Calculated properties

formula  symmetry  system  theory  remark  result  experiment
Cs2CN2  C2/m  -  rVV10  doubtful: it includes the strain energy of another functional's geometry  ΔEf -0.61 eV/atom  -
Na2InAlSe2S2  C2  -  r²SCAN  -  static dielectric constant κ 7.6  -
YCuIn3  I4mm  -  PET-MAD-S 1.6 (machine-learned potential)  -  ΔEf -0.36 eV/atom  -
Heusler NbRu2Ga  -  -  r²SCAN  -  ρ_calc 10.38 g/cm³; mean nearest-neighbour distance 2.666 Å; unit cell dimension a 6.157 Å; average nearest-neighbor distance at the 8-coordinate Nb site 2.666 Å  -
CoAgSn4  P4/mmm  -  PET-OMat-S (machine-learned potential)  -  lowest Γ-point phonon frequency excluding acoustic modes (imaginary reported as negative) 19.03 cm⁻¹  -
Mg4NbPN6  Cm  -  GGA-PBEsol  -  K0 138 GPa  -
CdHgBi2As2  Pm  -  PET-OMat-S (machine-learned potential)  -  modulus of rigidity (Hill average) 10.81 GPa; E_Hill 29.19 GPa; Voigt-Reuss-Hill Poisson ratio ν_VRH 0.350; longitudinal wave velocity of the polycrystalline aggregate 2.341 km s⁻¹; polycrystalline transverse sound velocity 1.125 km s⁻¹; Debye temperature derived from elastic moduli 123.2 K  -
B-type Y2O3  -  uniaxially strained by +2.25% along [100]  HSE06  without LO-TO splitting  highest phonon wavenumber at q = 0 (without LO–TO splitting) 612 cm⁻¹  unstrained Y2O3 (Ia-3): highest zone-centre phonon = 592 cm⁻¹ (powder, Raman)
WAl5  R32  -  PET-MAD-S 1.6 (machine-learned potential)  -  average volume per atom 15.1 Å³/atom  -
ScCN2F  Cmcm  -  PET-OMAD-S (machine-learned potential)  -  K0 83 GPa  -
Au3Cu  Pm-3m  -1.5% uniaxial strain along [111]  PET-OMAD-S (machine-learned potential)  -  average volume per atom 15.6 Å³/atom  unstrained Au3Cu (Pm-3m): volume = 15.76 Å³/atom (diffraction)
CrHfWN3  P3m1  at the lattice parameters of CrTiWN3  r²SCAN  -  mean nearest-neighbour distance 2.076 Å; average nearest-neighbor distance at the 6-coordinate Hf site 2.237 Å  -
MoFe2ScN  P4/mmm  -  mBEEF  not the ground state  net spin moment 0.82 μB per atom  -
CdSbP  I212121  -  r²SCAN  -  ΔEf -0.07 eV/atom  -
InBiO4  C2/c  -  GGA-PBEsol  -  K0 128 GPa  -
Ba3Bi4O9  R32  -  HSE06  -  calculated direct gap Eg,dir 2.414 eV  -
TaCuNi  P63/mmc  -  SCAN+rVV10  -  average volume per atom 13.0 Å³/atom  -
ZrTa5Pt2  P-4m2  -  GGA-PBEsol  -  average DOS within approximately ±0.2 eV of the Fermi level 0.726 states/eV per atom; modulus of rigidity (Hill average) 105.3 GPa; E_Hill 273.6 GPa; elastic constant C11 449.2 GPa; elastic constant C12 123.5 GPa; elastic constant C13 117.4 GPa  -
Pb2AlNbO6  Fm-3m  -  r²SCAN  -  hole effective mass mh* harmonically averaged over directions 0.454 mₑ  -
MoSiB4  P6/mmm  -  OFR2  -  calculated bandgap energy 0.00 eV  -
CrIr5  P-62m  -  HSE06  -  average DOS within approximately ±0.2 eV of the Fermi level 0.534 states/eV per atom  -
Nb4InB2P  P-6m2  -  MACE-MPA-0 (machine-learned potential)  -  K0 176 GPa  -
Mg2HgZnSe4  P-4m2  -  GGA-PBEsol  -  elastic constant C13 45.33 GPa; elastic constant C33 64.77 GPa; elastic constant C44 22.90 GPa; Voigt-Reuss-Hill Poisson ratio ν_VRH 0.355; longitudinal wave velocity of the polycrystalline aggregate 3.828 km s⁻¹; polycrystalline transverse sound velocity 1.815 km s⁻¹  -
Y3Pd2Zn  P4/mmm  -  rVV10  doubtful: it includes the strain energy of another functional's geometry  ΔEf -0.72 eV/atom  -